Within DFT-r2SCAN, HfO5W [I4mm, tetragonal] (remark: doubtful: it includes the strain energy of another functional's geometry) is found to have an enthalpy of formation of -2.76 eV atom⁻¹.
zinc-blende GeSi ((001)-plane biaxial strain: -0.75%) was studied in GFN1-xTB (tight binding) (remark: doubtful: the gap is so narrow that the bands may be inverted), where its conduction-band effective mass equals 0.30 m_0.
A nanosheet of O4PbSn3 was studied in DFT-HSE06 (remark: doubtful), where its ionisation energy equals 5.95 eV.
A nanosheet of HfSe4Zr was studied in DFT-PBE, where its ionisation energy equals 5.59 eV.
InLi3 [Fm-3m, cubic] was studied in revPBE, where its near-Fermi-level density of states (DOS, window half-width ≈ 0.2 eV) equals 0.399 states/eV per atom and its ⟨vF⟩ equals 8.496 10⁵ m/s.
Al2GaInN12Sc8 [P-1, triclinic] ((001)-plane biaxial strain: -4.5%) was studied in DFT-HSE06, where its calculated direct band gap equals 1.589 eV.
InBAsSb [Pmm2] (+1% biaxial strain in the (001) plane) was studied in DFT-PBEsol, where its near-Fermi-level density of states (DOS, window half-width ≈ 0.2 eV) equals 0.384 states/eV per atom, its ⟨vF⟩ equals 6.900 10⁵ m/s, its total energy per atom referenced to zero strain equals 1.088 meV per atom and its mean in-plane stress σ∥ (positive = tensile) equals 0.531 GPa.
Sc2InAlO6 [Cm] was studied in DFT-PBEsol, where its average nearest-neighbor distance at the 4-coordinate In site equals 2.097 Å.
A nanosheet of Hf2S6Zr was studied in DFT-HSE06, where its E_vac − E_CBM equals 4.96 eV.
Within PBE+D2, Br2N2NiV [P-6m2, hexagonal] is found to have a calculated electronic band gap of 0.00 eV.
Ga3AlB2N6 [Cm] was studied in DFT-PBEsol, where its average volume per atom equals 9.3 Å^3/atom.
TaMoW2 [Pmmm] was studied in vdW-DF, where its enthalpy of formation equals -0.11 eV atom⁻¹.
TiO2-II [Pbcn] (-1% biaxial strain in the (001) plane) was studied in PET-OMAD-S (machine-learned potential), where its average volume per atom equals 10.0 Å^3/atom. Experimentally, unstrained TiO2 (P42/mnm) has a volume of 10.41 Å³/atom (diffraction).
Within HSE06@PBE, Al2LaO6Y [R32, rhombohedral] is found to have a calculated direct band gap of 6.720 eV.
B2NP [P-4m2, tetragonal] was studied in DFT-PBE, where its calculated direct band gap equals 0.500 eV.
Within MACE-MPA-0 (machine-learned potential), HfSi4Ti3 [P21/m, monoclinic] (uniaxial strain ε = -2.25% along [100]) is found to have an average volume per atom of 15.2 Å^3/atom.
Within PBE0, Cu2GaInO4 [C2/m, monoclinic] (at a pressure of 2.5 GPa) is found to have a calculated direct band gap of 2.989 eV.
Within WC, AgCuPdSn [Pm, monoclinic] (remark: doubtful: it includes the strain energy of another functional's geometry) is found to have an enthalpy of formation of -0.19 eV atom⁻¹.
Within r2SCAN+D3(BJ), Al4SSe3 [P3m1, trigonal] is found to have an enthalpy of formation of -0.86 eV atom⁻¹.
LaNbO6Pb2 [Pmm2, orthorhombic] was studied in DFT (LDA) (remark: doubtful: it includes the strain energy of another functional's geometry), where its enthalpy of formation equals -2.43 eV atom⁻¹.
Within DFT (LDA), quartz-type AsGaO4 ((11-20)-plane biaxial strain: +1.5%) is found to have a conduction-band effective mass of 0.46 m_0.
AlGeLa [I41md, tetragonal] (+1.5% strain along the [110] axis, no transverse cell relaxation) was studied in RPBE+D3, where its calculated electronic band gap equals 0.00 eV. As measured, unstrained AlGeLa (body-centred tetragonal, LaPtSi type, I41md) has a band gap of 0 eV (metallic, no gap).
Within DFT-PBEsol, Hg4SSe2Te [P-42m, tetragonal] (same cell size and shape as Cd4TeSe2S) is found to have a ⟨dNN⟩ of 2.607 Å and an average nearest-neighbor distance at the 4-coordinate Hg site of 2.654 Å.
Within DFT-PBEsol, GeHfO8Zr2 [Pm, monoclinic] is found to have an average volume per atom of 19.4 Å^3/atom.